First-principles data

cubic perovskite SnPbO₃ was studied in mBJ, where its theoretical energy band gap equals 2.3 eV. Experiment gives SnPbO3 (Fd-3m) a band gap of 2.8 eV (powder, UV-vis diffuse reflectance).
rhombohedral VNa₂TeO₆ (R3) was studied in PBE+U, where its highest spin moment of any atom equals 1.000 Bohr magnetons.
InBSCl4 (F-43m) was studied in PET-MAD-S 1.6 (machine-learned potential) (remark: without LO-TO splitting), where its maximum zone-center phonon frequency (no LO-TO splitting) equals 676 cm^-1.
A 2D slab of PtHfSe₁₀ (lattice parameters set to HfZrSe₁₀ values) was studied in GGA-PBEsol (remark: doubtful), where its electron work function equals 5.1 eV.
Within GGA-PBE, BaGeAs2 (P3m1) (remark: doubtful) is found to have a DOS within ~0.2 eV of E_F of 0.522 states/eV per atom.
CuAu-I ordered In₀.₅Ga₀.₅As (-0.75% (001) biaxial strain) was studied in PET-MAD-S 1.6 (machine-learned potential), where its energy difference ΔE with respect to the unstrained lattice equals 0.761 meV per atom and its average in-plane stress (σ_xx + σ_yy)/2 (tensile > 0) equals -0.642 GPa.
wurtzite MgO (P6₃mc) (sheared by +5.4% between the [1-100] and [0001] axes) was studied in r2SCAN+D4 (remark: without LO-TO splitting), where its maximum zone-center phonon frequency (no LO-TO splitting) equals 546 cm^-1. Experimentally, unstrained MgO (rocksalt, Fm-3m) has a highest zone-centre phonon of 396 cm⁻¹ (single crystal, 300 K, infrared spectroscopic ellipsometry).
Within revTPSS, orthorhombic HgPbSeTe (Pmm2) (remark: doubtful: the gap is so narrow that the bands may be crossed or inverted) is found to have a theoretical direct band gap of 1.124 eV.
Within WC, rocksalt TiC (Fm-3m) is found to have a total DOS at the Fermi energy of 0.156 states/eV per atom and a mean Fermi velocity ⟨v_F⟩ of 5.593 10⁵ m/s.
Within DFT-LDA, orthorhombic ordered Sn₀.₂Si₀.₈C (Imm2) (+1% (001) biaxial strain) is found to have a directionally averaged hole effective mass (harmonic mean) of 0.603 m0.
Within GGA-PBE, RuCo4Si10 (C2/m) (+0.75% uniaxial strain along [010]) is found to have a V/N of 13 Å3/atom.
monoclinic PbTeO₃ (P2₁/m) (under uniaxial strain of +2% in the [010] direction) was studied in r2SCAN+rVV10, where its energy difference ΔE with respect to the unstrained lattice equals 1.294 meV per atom and its uniaxial normal stress (compression negative) equals 1.222 GPa.
Within DFT-LDA, stannite SnCdCu₂Se₄ (-0.5% (001) biaxial strain) is found to have an energy difference ΔE with respect to the unstrained lattice of 0.256 meV per atom and an average in-plane stress (σ_xx + σ_yy)/2 (tensile > 0) of -0.349 GPa.
tetragonal TeMoO₆ (P4/n) (lattice parameters set to WMoO₆ values) was studied in GGA-PBEsol, where its average nearest-neighbor distance equals 1.856 Å and its average distance from the Te site to its 5 nearest neighbors equals 1.897 Å.
Within GGA-PBEsol, tetragonal Cu₃Fe (P4/mmm) (+2.4% (001) biaxial strain) is found to have a V/N of 12 Å3/atom.
orthorhombic ordered Ta₀.₂₅Nb₀.₇₅P (Cmmm) was studied in GGA-PBE, where its volumetric mass density equals 7.444 g/cc, its average nearest-neighbor distance equals 2.530 Å, its a equals 7.150 Å, its unit cell dimension b equals 10.14 Å, its length of lattice vector c equals 3.591 Å and its average distance from the P site to its 6 nearest neighbors equals 2.534 Å.
Mn4SeTe3 (P4mm) was studied in SevenNet-l3i5 (machine-learned potential) (remark: not the ground state; doubtful: it includes the strain energy of another functional's geometry), where its formation energy per atom equals -0.1 eV atom⁻¹.
Within GGA-PBE, tetragonal Pb₂F₂ClBr (P4mm) is found to have a Debye temperature from elastic constants of 167.5 K.
Within GGA-PBE, monoclinic Ta₂ZrN₃ (C2/m) (under uniaxial strain of -0.75% in the [001] direction) is found to have a DOS within ~0.4 eV of E_F of 0.387 states/eV per atom, an energy difference ΔE with respect to the unstrained lattice of 0.688 meV per atom and a uniaxial normal stress (compression negative) of -2.550 GPa.
Within PET-OMAD-S (machine-learned potential), polar orthorhombic ZrO₂ (-1% (001) biaxial strain) is found to have a V/N of 11 Å3/atom. When unstrained ZrO2 (Pca21) is measured, the volume is 11.28 Å³/atom (diffraction).
Within GGA-PBEsol, monoclinic ordered AlP₀.₇₅Sb₀.₂₅ (Cm) (remark: without LO-TO splitting) is found to have a maximum zone-center phonon frequency (no LO-TO splitting) of 432 cm^-1.
anti-CdI2-type Ta₂C (-2% (0001) biaxial strain) was studied in PW91 (remark: doubtful), where its mean Fermi velocity ⟨v_F⟩ equals 3.944 10⁵ m/s.
rhombohedral ordered GaP₀.₅Sb₀.₅ (R3m) (under 8 GPa) was studied in GGA-PBEsol, where its lowest q = 0 optical phonon frequency ν_opt (minus sign if imaginary) equals 38.20 cm^-1.
rhombohedral Sn₂Ag₃Co₃ (R3m) was studied in DFT-LDA, where its formation energy per atom equals 0.2 eV atom⁻¹.
orthorhombic ordered Ge₀.₅Si₀.₅O₂ (Cmmm) (uniaxial ε_[100] = +2%, ε_⊥ = 0) was studied in MACE-MPA-0+D3(BJ) (machine-learned potential), where its energy difference ΔE with respect to the unstrained lattice equals 5.625 meV per atom and its uniaxial normal stress (compression negative) equals 10.10 GPa.
Within LAK, tetragonal VTiO₄ (P-42₁m) ((001) in-plane biaxial strain of +1.5%, no out-of-plane cell relaxation) is found to have a magnetization M of 0.2 μ_B/atom.
Within DFT-LDA, Fe2AsBr (P-6m2) (spins alternating (10-10) planes) (remark: doubtful: it includes the strain energy of another functional's geometry) is found to have a total energy with respect to the ferromagnetically initialised solution of -165.1 meV per Fe atom.
Within GGA-PBEsol, rhombohedral ordered Ba₀.₇₅Sr₀.₂₅Si₂ (R32) (+1.6% (11-20) biaxial strain) is found to have a V/N of 25 Å3/atom.
Within DFT-LDA, high quartz (SiO₂) is found to have a V/N of 13 Å3/atom. When it is measured, the volume is 13.23 Å³/atom (diffraction).
Within GGA-PBE, tetragonal TaCrC₂ (P4/mmm) is found to have a V/N of 10 Å3/atom.
Within SevenNet-l3i5 (machine-learned potential), Be2Ti (Fd-3m) (at 9 GPa) is found to have a V/N of 10 Å3/atom.
alpha-SnSe (Pnma) was studied in rev-vdW-DF2, where its volumetric mass density equals 6.013 g/cc, its average nearest-neighbor distance equals 2.775 Å, its a equals 11.71 Å, its unit cell dimension b equals 4.210 Å, its length of lattice vector c equals 4.427 Å and its average distance from the Se site to its 3 nearest neighbors equals 2.817 Å. In the lab, it shows a density of 6.18 g/cm³ (orthorhombic distorted rock salt, 300 K) and a = 11.516, b = 4.151, c = 4.446 Å (295 K, powder XRD, on the paper's own axes).